Task: estimate the PET-MAD-S 1.6 (machine-learned potential) result for ordered ZnS0.2Se0.8 (#119).
Answer: volume per atom 22.1 Å^3/atom

Q: What does PET-OMAD-S (machine-learned potential) give for CoNiSi4 (P4/mmm)?
A: The volume per atom is 12.7 Å^3/atom.

Task: estimate the r2SCAN meta-GGA result for HfTh3Pd12 (#164).
Answer: volume per atom 17.8 Å^3/atom

Q: What does PET-OMat-S (machine-learned potential) give for CoRhAl4 (R-3m)?
A: The volume per atom is 16.0 Å^3/atom.

Q: What does PBE+D3 give for CuAu-ordered GaSb0.5As0.5?
A: The volume per atom is 26.8 Å^3/atom.

Task: estimate the r2SCAN meta-GGA result for Cd3HgTe4 (P-43m).
Answer: volume per atom 35.3 Å^3/atom

Q: What does optB88-vdW give for ordered BiSbS1.5Te1.5 (#12)?
A: The volume per atom is 31.3 Å^3/atom.

Q: What does DFT (PBEsol) give for ordered Mg0.25Cd0.25Zn0.5Se0.5S0.5 (#8)?
A: The volume per atom is 23.0 Å^3/atom.

Task: estimate the PBE+D2 result for Li3NbS4 (#215).
Answer: volume per atom 26.8 Å^3/atom

Q: What does MACE-MPA-0 (machine-learned potential) give for LuSc3S4 (#221)?
A: The volume per atom is 18.2 Å^3/atom.

Q: What does EAM (force field) give for CoAgAl2 (#99)?
A: The volume per atom is 15.8 Å^3/atom.

As measured, ZnF2 (P42/mnm) has a volume of 11.55 Å³/atom (diffraction).
Task: estimate the SevenNet-l3i5 (machine-learned potential) result for rutile-type zinc fluoride.
Answer: volume per atom 12.2 Å^3/atom

Q: What does SevenNet-0 (machine-learned potential) give for Co2CrFe3O8 (#166) (remark: not the ground state)?
A: The volume per atom is 11.1 Å^3/atom.

Task: estimate the DFT (PBE) result for Sc2In4AlGaN8 (Amm2) (remark: doubtful: the cells may differ in a second way, such as a distortion that only some of them made, so their differences needn't come from the stated change).
Answer: volume per atom 11.9 Å^3/atom

Task: estimate the SevenNet-l3i5 (machine-learned potential) result for Ru2IrCo (I4/mmm).
Answer: volume per atom 13.4 Å^3/atom

As measured, InBi (P4/nmm) has a volume of 29.88 Å³/atom (diffraction).
Task: estimate the WC result for zinc-blende indium bismuthide.
Answer: volume per atom 38.5 Å^3/atom

Q: What does DFT (PBE) give for Cs2Ni2PdSe4 (#12)?
A: The volume per atom is 29.4 Å^3/atom.

Task: estimate the MACE-MPA-0 (machine-learned potential) result for MgCd2ZnS3O (Pm).
Answer: volume per atom 22.0 Å^3/atom

Task: estimate the MACE-MPA-0 (machine-learned potential) result for Sn3Ge3N8 (P-6).
Answer: volume per atom 14.7 Å^3/atom

Task: estimate the DFT (PBE) result for YAl3N4 (#65).
Answer: volume per atom 10.1 Å^3/atom

Q: What does rVV10 give for VMo3Te5S3 (#6)?
A: The volume per atom is 23.3 Å^3/atom.

Q: What does MACE-MPA-0 (machine-learned potential) give for ordered LiBa0.5Ca0.5H3 (#225)?
A: The volume per atom is 11.5 Å^3/atom.

Q: What does r2SCAN+D3(BJ)-ATM give for ScCu3In2O6 (#12)?
A: The volume per atom is 13.3 Å^3/atom.

In experiments on Ba2PbO4 (I4/mmm), the volume is 17.44 Å³/atom (diffraction).
Task: estimate the DFT (PBE) result for Ba2PbO4 (barium orthoplumbate) (#55).
Answer: volume per atom 18.4 Å^3/atom